ferroelectric NNaO2 / BLYP / elastic constant C33: 52.6 GPa / elastic constant C44: 10.9 GPa / elastic constant C66: 10.3 GPa
γ′-AlNi3 / PBE0 / unit cell dimension a: 3.541 angstrom [lab value: a = 3.57 Å (property table)]
rutile F2Ni / BLYP / elastic constant C33: 190 GPa / elastic constant C44: 38.9 GPa / elastic constant C66: 81.0 GPa [lab value: C33 = 220.8 GPa (300 K, ultrasonic pulse superposition), C44 = 46.5 GPa (300 K, ultrasonic pulse superposition), C66 = 99.4 GPa (300 K, ultrasonic pulse superposition)]
NiSi3Y (space group #65) / RPBE / vL: 6.97 km s⁻¹ / shear wave velocity: 4.22 km s⁻¹ / ΘD: 541 K [lab value: Debye temperature = 466 K (orthorhombic Cmmm, single crystal, calorimetric, thermal relaxation calorimetry)]
farringtonite (Mg3O8P2) / PET-OMat (a learned potential that was trained on PBE), at its own relaxed structure and not DFT's / formation energy per atom: -2.63 eV per atom [lab value: formation enthalpy = -3780 kJ/mol (powder, 298 K, tabulated thermochemical value)]
Ba5O15Ta4 (space group #164) / PBE / V/N: 14.7 Å³/atom [lab value: volume = 14.23 Å³/atom (diffraction)]
As2Cd4I3 (space group #205) / B3LYP / theoretical energy gap: 2.05 eV
rock salt PbTe (space group #225), geometry optimized at the r²SCAN+rVV10 level / r2SCAN+rVV10 with independent particles and HSE06's gap, where absorption reaches 1 per μm / theoretical optical gap E_opt: 1.37 eV [lab value: band gap = 0.3 eV (rock-salt)]